Simulation summary

We ran r²SCAN on Na3In2GaO6 [P-31m] ([0001] axis strained uniaxially by +2%) and found that its a-axis lattice constant is 5.401 angstrom, its length of lattice vector c is 5.770 angstrom, its theoretical density is 5.289 g/cm³, its mean NN distance is 2.186 angstrom, its shortest In–X distance (X in the first shell) is 2.192 angstrom and its maximum distance from In to its first-shell neighbors is 2.192 angstrom.
We ran r²SCAN on wurtzite gallium phosphide and found that its a-axis lattice constant is 3.842 angstrom, its length of lattice vector c is 6.336 angstrom, its theoretical density is 4.128 g/cm³, its mean NN distance is 2.358 angstrom, its shortest P–X distance (X in the first shell) is 2.358 angstrom and its maximum distance from P to its first-shell neighbors is 2.369 angstrom. In the lab, GaP (F-43m) shows a density of 4.13 g/cm³ (theoretical density). In the lab, GaP (P63mc) shows a = 3.839, c = 6.34 Å (nanostructure, powder X-ray diffraction).
When Ti3Ni2In [P4/mmm] is calculated with r²SCAN, the a-axis lattice constant is 2.947 angstrom, the length of lattice vector c is 10.53 angstrom, the theoretical density is 6.824 g/cm³, the mean NN distance is 2.638 angstrom and the mean separation ⟨d⟩ between indium and its 12 closest neighbors is 2.999 angstrom.
When V4Ni [C2/m] (+3% biaxial strain in the (001) plane) is calculated with r²SCAN, the a-axis lattice constant is 12.35 angstrom, the b-axis length is 4.410 angstrom, the length of lattice vector c is 2.404 angstrom, the theoretical density is 6.714 g/cm³, the mean NN distance is 2.404 angstrom and the shortest Ni–X distance (X in the first shell) is 2.404 angstrom.
When Sc2AgGa3 [Pmm2] (at 8 GPa) is calculated with r²SCAN, the a-axis lattice constant is 3.105 angstrom, the b-axis length is 4.326 angstrom, the length of lattice vector c is 7.450 angstrom, the theoretical density is 6.753 g/cm³, the mean NN distance is 2.608 angstrom and the volume change is -7.304 %.
When In7Sn2 [P-31m] is calculated with r²SCAN, the a-axis lattice constant is 5.859 angstrom, the length of lattice vector c is 8.029 angstrom, the theoretical density is 7.243 g/cm³, the mean NN distance is 3.309 angstrom, the shortest Sn–X distance (X in the first shell) is 3.309 angstrom and the maximum distance from Sn to its first-shell neighbors is 3.383 angstrom.
When palmierite-type Ba3Nb2O8 is calculated with HSE, the a-axis lattice constant is 6.097 angstrom, the length of lattice vector c is 21.20 angstrom, the theoretical density is 5.298 g/cm³ and the mean NN distance is 2.019 angstrom. In experiments on it, a = 6.048, c = 21.289 Å (diffraction).
We ran r²SCAN on Sn2Pb2CGe3 [Pmm2] and found that its a-axis lattice constant is 4.158 angstrom, its b-axis length is 4.255 angstrom, its length of lattice vector c is 12.07 angstrom, its theoretical density is 6.855 g/cm³ and its mean NN distance is 2.541 angstrom.
We ran r2SCAN+D3(BJ) on ZrSSe [P3m1] ((0001) in-plane biaxial strain of +3%) and found that its a-axis lattice constant is 3.839 angstrom, its length of lattice vector c is 5.921 angstrom, its theoretical density is 4.444 g/cm³, its mean NN distance is 2.628 angstrom, its shortest Zr–X distance (X in the first shell) is 2.584 angstrom and its maximum distance from Zr to its first-shell neighbors is 2.717 angstrom.
When GaAl5SbAs5 [P3m1] is calculated with HSE, the a-axis lattice constant is 4.064 angstrom, the length of lattice vector c is 20.09 angstrom, the theoretical density is 4.050 g/cm³, the mean NN distance is 2.481 angstrom, the shortest Ga–X distance (X in the first shell) is 2.473 angstrom and the maximum distance from Ga to its first-shell neighbors is 2.485 angstrom.
When FePd (iron palladium) [I41/amd] is calculated with r²SCAN, the a-axis lattice constant is 3.759 angstrom, the length of lattice vector c is 7.789 angstrom, the theoretical density is 9.792 g/cm³, the mean NN distance is 2.658 angstrom, the shortest Fe–X distance (X in the first shell) is 2.658 angstrom and the maximum distance from Fe to its first-shell neighbors is 2.706 angstrom.
When ScGa2AlN4 [P3m1] (-3% biaxial strain in the (0001) plane) is calculated with r²SCAN, the a-axis lattice constant is 3.144 angstrom, the length of lattice vector c is 10.68 angstrom, the theoretical density is 4.856 g/cm³, the mean NN distance is 1.923 angstrom, the shortest N–X distance (X in the first shell) is 1.872 angstrom and the maximum distance from N to its first-shell neighbors is 2.135 angstrom.
When LaNiZnAl [R3m] is calculated with r²SCAN, the a-axis lattice constant is 4.276 angstrom, the length of lattice vector c is 15.20 angstrom, the theoretical density is 6.001 g/cm³ and the mean NN distance is 2.581 angstrom.
We ran r²SCAN on RbKMg2Sb2 [P4mm] and found that its a-axis lattice constant is 4.853 angstrom, its length of lattice vector c is 8.450 angstrom, its theoretical density is 3.476 g/cm³ and its mean NN distance is 3.176 angstrom.
We ran GGA-PBEsol on CdGaSbS [R3m] and found that its a-axis lattice constant is 4.236 angstrom, its length of lattice vector c is 20.60 angstrom, its theoretical density is 5.228 g/cm³ and its mean NN distance is 2.466 angstrom.
When Sr2Fe2OSe2F2 [I4/mmm] (at 12 gigapascals) is calculated with r²SCAN, the a-axis lattice constant is 3.990 angstrom, the length of lattice vector c is 17.13 angstrom, the theoretical density is 6.075 g/cm³, the mean NN distance is 2.316 angstrom, the shortest Sr–X distance (X in the first shell) is 2.400 angstrom and the maximum distance from Sr to its first-shell neighbors is 2.400 angstrom.